Simulation summary

| compound | symmetry | case | functional | remark | result | measured |
|---|---|---|---|---|---|---|
| CaLaZn | I4mm | uniaxial strain ∥ [100]: -1.6% | DFT (r2SCAN) | - | unit-cell parameter c 13.78 Å; volumetric mass density 4.448 g/cm^3; average nearest-neighbor distance 3.163 Å; minimum first-shell distance around Zn 3.159 Å; maximum distance from Zn to its first-shell neighbors 3.172 Å; average lateral strain 0.381 % | - |
| wurtzite MnTe | P63mc | -1% biaxial strain in the (10-10) plane | DFT (PBEsol) | not the ground state | unit-cell parameter c 7.143 Å; volumetric mass density 4.989 g/cm^3; average nearest-neighbor distance 2.701 Å; minimum first-shell distance around Te 2.701 Å; maximum distance from Te to its first-shell neighbors 2.705 Å; out-of-plane strain normal to (10-10) 1.236 % | unstrained MnTe (hexagonal, P63/mmc): density 6 g/cm³ (298 K); unstrained MnTe (wurtzite, P63mc): a = 4.48, c = 7.32 Å (298 K) |
| TlSe-type InGaTe2 | I4/mcm | -2% equibiaxial strain in (100) | DFT (r2SCAN) | - | unit-cell parameter c 6.649 Å; volumetric mass density 6.039 g/cm^3; average nearest-neighbor distance 2.814 Å; minimum first-shell distance around Te 2.643 Å; maximum distance from Te to its first-shell neighbors 2.643 Å; out-of-plane strain normal to (100) 1.866 % | - |
| ZnRhSi2 | P4/nmm | +4.5% uniaxial strain along [010] | DFT (r2SCAN) | - | unit-cell parameter c 9.116 Å; volumetric mass density 6.348 g/cm^3; average nearest-neighbor distance 2.441 Å; minimum first-shell distance around Rh 2.385 Å; maximum distance from Rh to its first-shell neighbors 2.721 Å; average lateral strain -1.620 % | - |
| Ni3P2 | P-4m2 | uniaxial strain ∥ [100]: +2% | DFT (r2SCAN) | - | unit-cell parameter c 5.764 Å; volumetric mass density 6.535 g/cm^3; average nearest-neighbor distance 2.192 Å; minimum first-shell distance around P 2.183 Å; maximum distance from P to its first-shell neighbors 2.374 Å; average lateral strain -0.772 % | - |
| AgCuHgSnTe4 | I-4 | -1.5% uniaxial strain along [100] | DFT (r2SCAN) | - | unit-cell parameter c 12.58 Å; volumetric mass density 6.507 g/cm^3; average nearest-neighbor distance 2.660 Å; minimum first-shell distance around Hg 2.862 Å; maximum distance from Hg to its first-shell neighbors 2.862 Å; average lateral strain 0.595 % | - |
| Nb2Sn3Te10 | P-3m1 | - | r2SCAN+rVV10 | doubtful: two programs disagree under rev-vdW-DF2 | unit-cell parameter c 33.69 Å | - |
| GaAl4N5 | I4/m | -1.5% uniaxial strain along [100] | hybrid DFT (HSE06) | - | unit-cell parameter c 4.090 Å; volumetric mass density 4.911 g/cm^3; average nearest-neighbor distance 1.994 Å; minimum first-shell distance around Al 1.974 Å; maximum distance from Al to its first-shell neighbors 2.049 Å; average lateral strain 0.415 % | - |
| C4H20B4Cl2N2O6 | P-1 | under 1 GPa pressure | HSE06+D3 | doubtful: a label or description may not fit the structure that was computed | unit-cell parameter c 8.903 Å | - |
| MoMnAs | P4/nmm | -1.5% uniaxial strain along [100] | DFT (PBEsol) | - | unit-cell parameter c 6.344 Å; volumetric mass density 8.336 g/cm^3; average nearest-neighbor distance 2.513 Å; minimum first-shell distance around Mn 2.450 Å; maximum distance from Mn to its first-shell neighbors 2.784 Å; average lateral strain 0.667 % | - |
| VSn4 | I-42m | uniaxial strain ∥ [100]: +1% | DFT (PBEsol) | - | unit-cell parameter c 6.465 Å; volumetric mass density 7.373 g/cm^3; average nearest-neighbor distance 2.722 Å; minimum first-shell distance around V 2.722 Å; maximum distance from V to its first-shell neighbors 2.745 Å; average lateral strain -0.387 % | - |
| LaAgW2O8 | I-4 | uniaxial strain ∥ [110]: +0.5% | hybrid DFT (HSE06) | - | unit-cell parameter c 11.63 Å; volumetric mass density 7.193 g/cm^3; average nearest-neighbor distance 1.910 Å; minimum first-shell distance around Ag 2.565 Å; maximum distance from Ag to its first-shell neighbors 2.663 Å; average lateral strain -0.167 % | - |
| BaMn2As2O | P4/mmm | parallel (FM) spin order | DFT (PBEsol) | doubtful | unit-cell parameter c 6.486 Å | - |
| Ti4NbCo5 | P4/mmm | -2.4% equibiaxial strain in (100) | DFT (PBEsol) | - | unit-cell parameter c 15.09 Å; volumetric mass density 7.604 g/cm^3; average nearest-neighbor distance 2.507 Å; minimum first-shell distance around Ti 2.438 Å; maximum distance from Ti to its first-shell neighbors 2.539 Å; out-of-plane strain normal to (100) 4.009 % | - |
| KBa2O6Br | R-3 | - | hybrid DFT (HSE06) | doubtful: two programs disagree under PBEsol | unit-cell parameter c 14.45 Å | - |
| Zn3Ga2Se6 | R3 | -1% equibiaxial strain in (10-10) | DFT (r2SCAN) | - | unit-cell parameter c 19.16 Å; volumetric mass density 5.170 g/cm^3; average nearest-neighbor distance 2.402 Å; minimum first-shell distance around Ga 2.415 Å; maximum distance from Ga to its first-shell neighbors 2.433 Å; out-of-plane strain normal to (10-10) 0.735 % | - |
| La3Au2 | I4/mmm | - | DFT (PBEsol) | doubtful | unit-cell parameter c 19.00 Å | - |
| GaAl3BP5 | R3m | +0.5% equibiaxial strain in (10-10) | DFT (r2SCAN) | - | unit-cell parameter c 46.52 Å; volumetric mass density 2.783 g/cm^3; average nearest-neighbor distance 2.247 Å; minimum first-shell distance around B 1.976 Å; maximum distance from B to its first-shell neighbors 1.976 Å; out-of-plane strain normal to (10-10) -0.324 % | - |
| Hf4Nb4Mo | I4/mmm | uniaxial strain ∥ [100]: +1.2% | DFT (r2SCAN) | - | unit-cell parameter c 3.338 Å; volumetric mass density 11.19 g/cm^3; average nearest-neighbor distance 2.809 Å; minimum first-shell distance around Mo 2.820 Å; maximum distance from Mo to its first-shell neighbors 2.820 Å; average lateral strain -0.367 % | - |
| AgSc4AlSe8 | P-42m | uniaxial strain ∥ [100]: +1.2% | hybrid DFT (HSE06) | - | unit-cell parameter c 11.40 Å; volumetric mass density 3.804 g/cm^3; average nearest-neighbor distance 2.490 Å; minimum first-shell distance around Ag 2.677 Å; maximum distance from Ag to its first-shell neighbors 2.677 Å; average lateral strain -0.491 % | - |
| Sn2HgSeTe2 | Imm2 | - | DFT (r2SCAN) | doubtful | unit-cell parameter c 13.63 Å | - |
| Ga2Se2Te | I41md | +1% biaxial strain in the (100) plane | hybrid DFT (HSE06) | - | unit-cell parameter c 10.99 Å; volumetric mass density 4.724 g/cm^3; average nearest-neighbor distance 2.462 Å; minimum first-shell distance around Ga 2.435 Å; maximum distance from Ga to its first-shell neighbors 2.572 Å; out-of-plane strain normal to (100) -0.332 % | unstrained Ga2Se2Te (I41md): a = 7.261, c = 10.72 Å (diffraction) |
| MnIn2SnO6 | R3 | +3% equibiaxial strain in (10-10) | DFT (r2SCAN) | - | unit-cell parameter c 14.92 Å; volumetric mass density 6.462 g/cm^3; average nearest-neighbor distance 2.100 Å; minimum first-shell distance around Mn 2.107 Å; maximum distance from Mn to its first-shell neighbors 2.438 Å; out-of-plane strain normal to (10-10) -2.606 % | - |
| Na4TeO5 | I4 | +1% equibiaxial strain in (110) | hybrid DFT (HSE06) | - | unit-cell parameter c 4.902 Å; volumetric mass density 3.781 g/cm^3; average nearest-neighbor distance 2.058 Å; minimum first-shell distance around Na 2.296 Å; maximum distance from Na to its first-shell neighbors 2.830 Å; out-of-plane strain normal to (110) -0.354 % | - |